Calculated properties

* Ga5P3Sb2 (Imm2, orthorhombic): PET-OMAD-S (machine-learned potential) cell volume per atom 23 Å³/atom
* MgO3Zn2 (I-4m2, tetragonal), under 5 GPa: PET-OMat-S (machine-learned potential) cell volume per atom 12 Å³/atom
* rocksaline MgMoN2: hybrid DFT (HSE06) cell volume per atom 9 Å³/atom; vs lab value: volume = 9.68 Å³/atom (298 K, diffraction)
* F3MoO3Rb3 (R3, rhombohedral): optB88-vdW cell volume per atom 19 Å³/atom
* In5P2Sb3 (R3m, rhombohedral): r²SCAN+rVV10 cell volume per atom 31 Å³/atom
* CuS2 (Pnnm): DFT (PBEsol) cell volume per atom 16 Å³/atom; vs lab value: CuS2 (P21): volume = 15.50 Å³/atom (293 K, diffraction)
* LiS (lithium disulfide) (P-1, triclinic): DFT (r2SCAN) cell volume per atom 18 Å³/atom
* NbPt2V (P4/mmm, tetragonal): MS-B86bl cell volume per atom 15 Å³/atom
* CaHgF4 (P4/mmm), 1 + 1 superlattice: DFT (r2SCAN) cell volume per atom 14 Å³/atom
* CaPdNiP2 (F222): optB88-vdW cell volume per atom 16 Å³/atom
* θ-aluminum oxide, under 1.5 GPa: DFT (r2SCAN) cell volume per atom 9 Å³/atom; vs lab value: Al2O3 (C2/m) at ambient pressure: volume = 9.37 Å³/atom (diffraction)
* AsMg2Na2Sb (P4/nmm, tetragonal), superlattice with a 2 + 2 repeat: PET-OMat-S (machine-learned potential) cell volume per atom 26 Å³/atom
* VB (vanadium monoboride) (I4_1/amd, tetragonal): DFT (PBEsol) cell volume per atom 9 Å³/atom; vs lab value: VB (Cmcm): volume = 9.43 Å³/atom (diffraction)
* CHf3O2 (Immm, orthorhombic), (001) in-plane biaxial strain of +1%: DFT (PBEsol) cell volume per atom 12 Å³/atom
* Cl6NiPt (R-3, rhombohedral): DFT (PBEsol) cell volume per atom 20 Å³/atom
* CSi3 (C2/m, monoclinic), (001) in-plane biaxial strain of -0.75%: DFT (LDA) cell volume per atom 14 Å³/atom
* AsLaNZn (R3m, rhombohedral): BLYP cell volume per atom 22 Å³/atom
* BaCaZnBiAs (Cmc21): HISS cell volume per atom 30 Å³/atom
* wurtzite MgSe (P63mc): r²SCAN+rVV10 cell volume per atom 26 Å³/atom
* C3Si2 (C2/m, monoclinic): DFT (r2SCAN) cell volume per atom 10 Å³/atom
* AlLaNi3Zn (P2/m, monoclinic): MACE-MPA-0 (machine-learned potential) cell volume per atom 16 Å³/atom
* PdPt2As2 (R-3m): hybrid DFT (HSE06) cell volume per atom 17 Å³/atom
* Ge2Te3 (R-3m, rhombohedral): rev-vdW-DF2 cell volume per atom 27 Å³/atom
* AsGa2P (Pmc2_1, orthorhombic): DFT (PBEsol) cell volume per atom 21 Å³/atom
* AuIn2 (Fm-3m), -0.5% biaxial strain in the (110) plane: MACE-MPA-0 (machine-learned potential) cell volume per atom 25 Å³/atom; vs lab value: unstrained AuIn2 (Fm-3m): volume = 22.91 Å³/atom (diffraction)
* S (sulfur) (Cmme, orthorhombic), under 8 GPa: r²SCAN+D3(BJ) cell volume per atom 19 Å³/atom; vs lab value: S (Fddd) at ambient pressure: volume = 25.32 Å³/atom (diffraction)
* Y3N2 (R-3m): HISS cell volume per atom 18 Å³/atom
* D022 Ni3Ta (I4/mmm, tetragonal): N12 cell volume per atom 12 Å³/atom; vs lab value: volume = 12.26 Å³/atom (diffraction)
* AsBa2Ga2P3Sr (Cm, monoclinic): r²SCAN50+SOC cell volume per atom 27 Å³/atom
* O6SeSr2Zn (Fm-3m, cubic): MACE-MPA-0+D3(BJ) (machine-learned potential) cell volume per atom 12 Å³/atom
* Sc2In2YN5 (R3m): PET-OMat-S (machine-learned potential) cell volume per atom 13 Å³/atom
* Cu2MgS2SiTe2 (C2, monoclinic): WC cell volume per atom 22 Å³/atom